## MgScTiCSn (Pmmm), +1.5% uniaxial strain along [010]
hybrid DFT (HSE06) results
remark: without LO-TO splitting
ω_max(Γ): 593 1/cm

## AgInC₄N₄ (P4̄3m)
DFT (r2SCAN) results
remark: without LO-TO splitting
ω_max(Γ): 2276 1/cm

## GaAlB₂P₄ (Amm2), on the lattice of GaAlB2As4
SevenNet-l3i5 (machine-learned potential) results
remark: without LO-TO splitting
ω_max(Γ): 552 1/cm

## SiGe (P3m1)
Tersoff (force field) results
remark: without LO-TO splitting
ω_max(Γ): 447 1/cm
experiment: Si0.5Ge0.5 (diamond-type random alloy, Fd-3m): highest zone-centre phonon 490 cm⁻¹ (film, 300 K, Raman scattering)